First-principles data

compound; symmetry; system; functional; result; measured
RbLaOSe; Pmm2; -; PBEsol; "cell parameter a 4.048 Å; b 5.497 Å; c lattice constant 5.603 Å; D_calc 4.253 g/cm³; mean nearest-neighbour distance 2.583 Å"; -
tetragonal PTO; P4mm; -; PBE0; calculated min. direct gap 4.423 eV; -
AuBe; P213; -; PBEsol; volume 12.8 A^3/atom; volume = 12.71 Å³/atom (diffraction)
Li₂O (lithia); Pn3̄m; -; WC; CBM effective mass 0.53 m_0; -
MnFeAs; P6̄2m; -3% (101̄0) biaxial strain; PBE; magnetization M 1.47 μB/atom; -
SiSn; Fm-3m; -; PBE; volume 22.6 A^3/atom; -
O3-sodium cobalt oxide; R3̄m; -; WC; CBM effective mass 1.08 m_0; -
Sc2Ta2Al3; P6/mmm; -0.5% biaxial strain in the (0001) plane; LDA; mean density of states in a window of roughly ±0.2 eV centred on E_F 0.591 states/eV per atom; -
BiSbO₄ (bismuth antimonate); Cmmm; +1.6% [001] uniaxial strain; CHGNet 0.3.0 (machine-learned potential); volume 14.8 A^3/atom; unstrained BiSbO4 (C2/c): volume = 12.86 Å³/atom (293 K, diffraction)
Co₅Ni; P2/m; -1.5% (001) biaxial strain; EAM (force field); "E(ε) − E(0) 5.751 meV per atom; ⟨σ_∥⟩ (tension positive) -5.393 GPa"; -
Mn₂CrO₄; C2/c; -; r2SCAN; "cell parameter a 8.262 Å; b 8.328 Å; c lattice constant 6.004 Å; D_calc 4.939 g/cm³; mean nearest-neighbour distance 1.949 Å; interaxial angle β in the conventional cell 132.7 deg"; -
Al₂SeS; P3m1; -; r2SCAN+D3(BJ); directional harmonic mean hole mass ⟨1/m_h*⟩⁻¹ 0.599 m_0; -
Mo₃SnS₈; P6̄m2; -; r2SCAN+D3(BJ); "cell parameter a 3.274 Å; c lattice constant 24.49 Å; D_calc 4.844 g/cm³; mean nearest-neighbour distance 2.446 Å; shortest Sn–neighbor distance in the first coordination shell 2.505 Å; d_max from Sn to its first coordination shell 2.505 Å"; -
TaN; P63/mmc; -; r2SCAN; "mean density of states in a window of roughly ±0.2 eV centred on E_F 0.240 states/eV per atom; Hill shear modulus 206.9 GPa; aggregate Young's modulus Y (VRH) 518.0 GPa; C11 546.0 GPa; C12 296.9 GPa; C13 156.1 GPa"; TaN (hexagonal): Young's modulus = 590 GPa
In2Ga3N5; R3m; -; HSE06; calculated band-gap energy 1.25 eV; In2Ga3N5 (alloy, P63mc): band gap = 2.05 eV (film, optical transmission)
Sb₂SeTe₂; -; atomically thin sheet, biaxial in-plane strain ε = +2.4%; HSE06; calculated band-gap energy 0.77 eV; -